1. Zn<sub>2</sub>Ag<sub>6</sub>Au (001) surface in C2/m, no. 12, t<sub>film</sub> = 9.5 Å: DFT-HSE06 density of states within about 0.2 eV of the Fermi level 0.286 states/eV per atom
2. CuTiHf in P4/nmm, no. 129: r2SCAN+rVV10 density of states within about 0.2 eV of the Fermi level 0.495 states/eV per atom
3. Cu<sub>5</sub>Pd<sub>6</sub>Ta (010) surface in Cmmm, no. 65, t<sub>film</sub> = 17.6 Å: DFT-PBEsol work function 4.7 eV
4. MoSCl<sub>3</sub> in P-1, no. 2: mTASK largest spin moment on one atom 0.990 μB
5. Au<sub>2</sub>Ti<sub>2</sub>C (10-11) surface in R-3m, no. 166, t<sub>film</sub> = 7.9 Å: r2SCAN+SOC work function 3.7 eV
6. Hg<sub>4</sub>CdSe<sub>3</sub>Te<sub>2</sub> in C2, no. 5, Cl replacing Se (Cl<sub>Se</sub>) (site 1 of 3), 1 of 9 replaced: DFT-r2SCAN lattice constant a 6.407 Å, lattice constant b 31.52 Å, lattice constant c 4.534 Å, mean distance from the doped site to its 4 nearest neighbours 2.970 Å, change in volume per atom 1.610 %
7. Cr<sub>2</sub>TeO<sub>6</sub>, (001) film, t ≈ 9 Å, outermost O atoms replaced with S: DFT-PBEsol largest spin moment on one atom 2.392 μB
8. CuTbSb<sub>2</sub> (100) surface in P4/nmm, no. 129, t<sub>film</sub> = 4.3 Å: PBEsol+SOC magnetic moment 1.4 μB per atom
9. ScSr<sub>2</sub>O<sub>3</sub>F (100) surface in P4/nmm, no. 129, t<sub>film</sub> = 4.0 Å: DFT-HSE06 electron affinity 1.1 eV
10. RhPd2In4 in I4/mmm, neutral Pd vacancy, 28-atom cell, from the pure elements: vdW-DF3-opt2 (remark: doubtful: it includes the strain energy of another functional's geometry) formation energy 0.8 eV
11. AlMnSi in I4mm, no. 107: DFT-PBEsol bulk modulus 182 GPa
12. Ni<sub>2</sub>Pd (100) surface in Immm, no. 71, t<sub>film</sub> = 3.9 Å: DFT-PBEsol work function 4.7 eV
13. Ga<sub>4</sub>CuPt<sub>2</sub>Ba (10-10) surface in R-3m, no. 166, t<sub>film</sub> = 3.7 Å: rev-vdW-DF2 work function 4.1 eV
14. InAl7P4As4 in Pm, neutral P vacancy (site 4 of 4), 32-atom cell: DFT-PBEsol (remark: doubtful) net spin moment of the cell 0.333 μB, largest spin moment on one atom 0.033 μB
15. hexagonal MgB<sub>2</sub>, Sn replacing Mg (Sn<sub>Mg</sub>), 1 of 24 replaced: DFT-HSE06 density of states within about 0.4 eV of the Fermi level 0.177 states/eV per atom
16. Ti2Pt2Cu2InAl in P-4m2: DFT-HSE06 density of states within about 0.4 eV of the Fermi level 0.280 states/eV per atom
17. LuPO<sub>4</sub> in I4<sub>1</sub>/a, no. 88: DFT-HSE06 calculated smallest direct gap 7.875 eV; vs expt.: LuPO4 (I41/amd): optical gap 8.6 eV (host exciton creation energy)
18. SnGaBaH in P3m1, no. 156, Bi replacing Sn (Bi<sub>Sn</sub>), 1 of 9 replaced: DFT-HSE06 calculated widest gap near the Fermi level 0.396 eV, calculated gap between filled and empty levels 0.000 eV
19. ZrSc<sub>3</sub>, (0001) film, t ≈ 8 Å, outermost Sc atoms replaced with Lu: DFT-PBEsol calculated band gap 0.0 eV
20. VH<sub>4</sub>O<sub>2</sub>Cl<sub>2</sub> in C2/m, no. 12, Br replacing Cl (Br<sub>Cl</sub>), 1 of 10 replaced: PBE0 (remark: not the ground state) calculated widest gap near the Fermi level 4.555 eV, calculated gap between filled and empty levels 4.555 eV, net spin moment of the cell 15 μB, largest spin moment on one atom 2.427 μB
21. Ni<sub>2</sub>CoW in I4/mmm, no. 139, Al replacing Ni (Al<sub>Ni</sub>), 1 of 18 replaced: DFT-r2SCAN substitution energy -0.4 eV
22. SrRhGa6 in P4/mmm, neutral Rh vacancy, 32-atom cell: DFT-r2SCAN density of states within about 0.4 eV of the Fermi level 0.314 states/eV per atom
23. Al<sub>4</sub>CuIr<sub>2</sub> in R-3m, no. 166, neutral Al vacancy (V<sub>Al</sub>) (10-fold site), pure-element reservoirs, 49-atom supercell: DFT-HSE06 (remark: doubtful: it includes the strain energy of another functional's geometry) formation energy 2.2 eV
24. GaCuSr<sub>2</sub>O<sub>3</sub>S (100) surface in P4/nmm, no. 129, t<sub>film</sub> = 5.8 Å: HSE12 ionization energy 3.7 eV